Simulation summary

compound, space group, system, theory, remark, result, experimental value
Ca₂LaTaO₆, R3̄, -, PBEsol, -, lowest zone-center optical phonon frequency (negative if imaginary) 118.5 1/cm, -
CsRbNaAs, P6₃mc, at 2 GPa, HSE06, -, unit-cell parameter a 5.299 Å; c-axis lattice parameter 11.31 Å; density 3.817 g/cm^3; mean NN distance 3.313 Å; shortest Rb–X distance (X in the first shell) 3.536 Å; longest Rb–X distance (X = first-shell neighbor) 3.859 Å, -
C17H13F3O5S, P-1, at 2 GPa, rVV10, -, volume 9.1 A^3/atom, "C17H13F3O5S (P-1) at ambient pressure: volume = 10.85 Å³/atom (273 K, diffraction)"
Mg₄Nb₂O₉, P6₃/m, -, HSE06, -, calculated band gap 5.67 eV, -
LiTiPt2, P4/mmm, -, PBEsol, -, density 13.13 g/cm^3; unit-cell parameter a 3.172 Å; c-axis lattice parameter 5.592 Å; mean distance d_avg of the 12 nearest atoms from the Ti site 2.766 Å, -
UAgSb2, P4/nmm, -, PBEsol, -, net magnetization 0.62 Bohr magnetons per atom, -
Ti₅NbAl₂C₄, P3m1, -, PET-OMAD-S (machine-learned potential), -, volume 12.5 A^3/atom, -
CsTaI₃, P6₃/mmc, -, HSE06, "doubtful: the k-mesh, or the interpolation on it, may be too coarse", "near-Fermi-level density of states (DOS, window half-width ≈ 0.2 eV) 0.165 states/eV per atom", -
USi₃ (uranium trisilicide), Pm3̄m, (001) in-plane biaxial strain of +0.5%, r2SCAN, -, lowest zone-center optical phonon frequency (negative if imaginary) 171.8 1/cm, -
ScB3N4, Cm, -, r2SCAN+rVV10, -, mh* (harmonic average over directions) 0.754 m0, -
LiNdSe₂, R3̄m, -, LDA+U+SOC, -, average electron effective mass 0.43 m0, -
IrPd₂Ge₄, P1̄, -, PET-MAD-S 1.6 (machine-learned potential), -, incompressibility 118 GPa, -
Hf₂Ir₂Co₂InSn, P4̄m2, -, r2SCAN, -, volume 16.7 A^3/atom, -
NiTe₂ (nickel ditelluride), Cmcm, -, r2SCAN+rVV10, -, volume 23.0 A^3/atom, NiTe2 (P-3m1): volume = 22.94 Å³/atom (diffraction)
hexagonal molybdenum ditelluride, -, "[112̄0], [0001] shear strain component = +4.5%", r2SCAN+rVV10, -, E(ε) − E(0) 2.825 meV per atom; shear stress τ 0.744 GPa, -
TiZrVTe₆, Cm, (001) in-plane biaxial strain of -0.8%, r2SCAN+rVV10, -, "near-Fermi-level density of states (DOS, window half-width ≈ 0.2 eV) 0.369 states/eV per atom; electron spin polarization in an energy window around EF 43.05 %; max. atomic spin moment ms 1.890 μ_B; E(ε) − E(0) 0.851 meV per atom; average in-plane normal stress (+ tensile, − compressive) -0.594 GPa", -
Er₂Pt₂In, P4/mbm, -, r2SCAN, -, volume 21.5 A^3/atom, -
SbS, P6₃/mmc, -, PBEsol, -, volume 21.7 A^3/atom, -
Mn₂Fe₃Pt₂Ni, Pmm2, -, PBEsol, not the ground state; doubtful: it relaxed to a cell whose proportions differ from the given one's by over 8%, net magnetization 1.86 Bohr magnetons per atom, -
BaCoC₂O₆, R3̄m, moments aligned ferromagnetically, r2SCAN+rVV10, -, "near-Fermi-level density of states (DOS, window half-width ≈ 0.4 eV) 0.268 states/eV per atom; electron spin polarization in an energy window around EF -100 %; max. atomic spin moment ms 2.641 μ_B", -
TaNbPt₄, P3̄m1, -, PBEsol, -, formation enthalpy -0.25 eV atom⁻¹, -
LaScAl₂O₆, P3̄m1, +1.5% uniaxial strain parallel to [112̄0], GW (G₀W₀@r2SCAN), -, strong-absorption onset (α = 10 μm⁻¹) 5.927 eV; reflectance R at λ = 589 nm 9.625 %; n at 589 nm 1.900; k at 589 nm 0.000; n at 193 nm 2.499; k at 193 nm 0.205, -
MnCoCdSi, P4mm, (100) in-plane biaxial strain of +3.6%, PBEsol, -, c-axis lattice parameter 7.111 Å; density 7.751 g/cm^3; mean NN distance 2.456 Å; shortest Co–X distance (X in the first shell) 2.311 Å; longest Co–X distance (X = first-shell neighbor) 2.311 Å; perpendicular strain ε⊥ along the (100) normal -1.797 %, -
Sr₂Cu₂O₅, Pbam, -3% uniaxial strain parallel to [001], PBEsol, -, "near-Fermi-level density of states (DOS, window half-width ≈ 0.4 eV) 0.438 states/eV per atom; E(ε) − E(0) 5.558 meV per atom; applied uniaxial stress (σ > 0 for tension) -5.418 GPa", -
C₂N₂Te₃, Pnma, at 0.5 GPa, HLE17, -, calculated minimum direct band gap 1.692 eV, -
AgTi4, R-3m, -, PBEsol, -, volume 16.7 A^3/atom, -
BaSrBi₄O₈, Cm, -, r2SCAN, doubtful, mh* (harmonic average over directions) 1.879 m0, -
Mn₂SnSe₄, I4̄2m, -, LDA, -, formation enthalpy -0.30 eV atom⁻¹, -
Co₂NiCu₃Sn₂, Pm, +1% uniaxial strain parallel to [001], PBEsol, -, unit-cell parameter a 4.610 Å; b-axis length 4.217 Å; c-axis lattice parameter 5.368 Å; density 9.620 g/cm^3; mean NN distance 2.548 Å; shortest Co–X distance (X in the first shell) 2.520 Å, -
MoB, I41/amd, +1% uniaxial strain along [001], PBEsol, -, "near-Fermi-level density of states (DOS, window half-width ≈ 0.2 eV) 0.331 states/eV per atom; E(ε) − E(0) 1.473 meV per atom; applied uniaxial stress (σ > 0 for tension) 4.738 GPa", -
VAu₃, P6₃/mmc, -, PBEsol, not the ground state, incompressibility 164 GPa, -
CdHg₃MgTe₅, R3m, at 1.5 GPa, r2SCAN, -, volume 33.9 A^3/atom, -